Calculated properties

With r2SCAN, we obtain for ZrCd (100) in P4/nmm, tetragonal (9.2 Å thin film) an electronic density of states near the Fermi level (within about 0.2 eV) of 0.941 states/eV per atom.

Calculations on AgGaSTe (010) in Cc, monoclinic (8.4 Å thin film) with HSE06 yield a theoretical energy band gap of 2.2 eV.

Calculations on a neutral O vacancy (site 6 of 8) in Na2Te3Mo3O16 in C2 (24-atom cell) with r2SCAN+rVV10 yield a total spin moment per cell of 0.000 μB.

Calculations on a free-standing 2D crystal of CaTlBr3 in P2_1/m, monoclinic (1L) with HISS+SOC yield an IP of 7.3 eV.

With LDA, we obtain for Sc2SbSe (001) in Pmmn, orthorhombic (20.7 Å thin film) an electronic density of states near the Fermi level (within about 0.2 eV) of 0.540 states/eV per atom.

With rev-vdW-DF2, we obtain for GaS in C2/m, monoclinic a cell volume per atom of 22 Å³/atom. Experiment gives GaS (P63/mmc) a volume of 21.57 Å³/atom (diffraction).

Calculations on a neutral Rh vacancy (next to 4 Mg, 6 Rh and 4 Ti) in MgTi2Rh3 in P4/mmm (24-atom cell, from the pure elements) with WC (remark: doubtful: it includes the strain energy of another functional's geometry) yield an E_form of 2.4 eV.

With TASK, we obtain for the (001) surface of ScNiP in Pnma (7.0 Å film) a work function Φ of 2.1 eV.

Calculations on a Ga atom occupying an Al lattice site (GaAl) (site 2 of 3) in La2Ag3CuAl4 in P-4m2, tetragonal (12.5% Ga doping) with r2SCAN yield an electronic density of states near the Fermi level (within about 0.4 eV) of 0.558 states/eV per atom.

Calculations on Y4Ni3PdAs4 in Pmm2, orthorhombic with r2SCAN yield an electronic density of states near the Fermi level (within about 0.4 eV) of 0.374 states/eV per atom.

Calculations on Al substituting for Si (3-fold site) in CeCoSi2 in Cmcm (1 in 16) with r2SCAN (remark: doubtful: two programs disagree under PBEsol) yield an electronic density of states near the Fermi level (within about 0.4 eV) of 1.227 states/eV per atom.

Calculations on a neutral Zn monovacancy (VZn) (next to 4 S) in ordered Hg0.2Zn0.8S0.6Te0.4 in Cm, monoclinic (30-atom supercell, referenced to the pure elements) with LDA (remark: doubtful: it includes the strain energy of another functional's geometry) yield an E_form of 3.0 eV.

With HISS, we obtain for the (100) surface of GaAl2As3 in Pmn21 (10.0 Å film) an IP of 5.9 eV.

With HSE06, we obtain for ordered Cd0.75Zn0.25S0.5Te0.5 in P3m1, trigonal a theoretical energy band gap of 1.0 eV.

With HSE12+SOC, we obtain for a free-standing 2D crystal of SnPt3S4Se4 in Cm, monoclinic (1L) a theoretical smallest valence-to-conduction band gap at the same k-point of 2.158 eV.

Calculations on Al2GeTe (110) in I-42d, tetragonal (6.3 Å thin film) with MS-PBEl yield a conduction band minimum below the vacuum level of 4.8 eV.

Calculations on a neutral Se vacancy (site 5 of 6) in RaGa2SiSe6 in P1 (30-atom cell, from the pure elements) with HSE06 yield an E_form of 2.1 eV.

Calculations on Tl2PdBr4 in P4/mmm, tetragonal with HSE06 yield a theoretical ε(lowest unoccupied) − ε(highest occupied) of 1.948 eV.

With PBEsol, we obtain for a Cl atom occupying a Te lattice site (ClTe) (site 1 of 3) in Sr6SeTe5 in C2/m, monoclinic (substituted fraction x = 1/15) (remark: doubtful) a substitutional energy of -0.4 eV.

With PBEsol, we obtain for a slab model of the (110) surface of CoV (≈10-Å-thick layer) an electronic density of states near the Fermi level (within about 0.2 eV) of 1.126 states/eV per atom, a near-E_F spin polarization of 45.94 % and a largest atomic spin magnetic moment of 1.250 μB.

With HSE06, we obtain for La4Ir2Rh in C2/m, monoclinic a theoretical energy band gap of 0.0 eV.

With r2SCAN+rVV10, we obtain for a Pb atom occupying a Sn lattice site (PbSn) in Sr2SnO4 in P4_2/ncm, tetragonal (substituted fraction x = 1/4) a substitutional energy of 3.1 eV.

With HSE06, we obtain for a Mo atom occupying a W lattice site (MoW) in ScInW2O8 in P-3m1, trigonal (25% Mo doping) a theoretical largest gap near E_F of 4.509 eV and a theoretical ε(lowest unoccupied) − ε(highest occupied) of 4.509 eV.

Calculations on an Y atom occupying a Ta lattice site (YTa) in gamma′-TaCo3 (substituted fraction x = 1/8) with PBEsol yield a unit-cell parameter a of 3.609 angstrom, a mean dopant–neighbour distance over the 12 closest atoms of 2.624 angstrom and an atomic volume change ΔΩ/Ω_0 of 1.639 %.

With WC, we obtain for tetra-auricupride (AuCu) a theoretical energy band gap of 0.0 eV.

With PET-OMat-S (machine-learned potential), we obtain for HfNiSi3 in Cmmm, orthorhombic a lowest zone-center optical phonon frequency (negative if imaginary) of -41.89 cm-1.

Calculations on Zr2N2O in I4/mmm, tetragonal with r2SCAN yield a cell volume per atom of 18 Å³/atom.

Calculations on a slab model of the (010) surface of ordered Mg0.5Cd0.5S (≈13-Å-thick layer) with MS1 yield a conduction band minimum below the vacuum level of 3.7 eV.

Calculations on a neutral Sb interstitial in Hf2Zr3Sb3 in P63/mcm (32-atom cell) with PBEsol yield an electronic density of states near the Fermi level (within about 0.4 eV) of 0.691 states/eV per atom.

With AM05, we obtain for a Se atom occupying a N lattice site (SeN) (site 1 of 2) in orthorhombic MgSiN2 (substituted fraction x = 1/16) a total spin moment per cell of 1 μB and a largest atomic spin magnetic moment of 0.062 μB.

With PBEsol, we obtain for ordered Hf0.2Zr0.1Ti0.7Zn in I4mm, tetragonal an E_form of -0.2 eV per atom.

Calculations on monoclinic ScOF (010) in P2_1/c, monoclinic (10.2 Å thin film) with PBEsol yield a conduction band minimum below the vacuum level of 1.1 eV.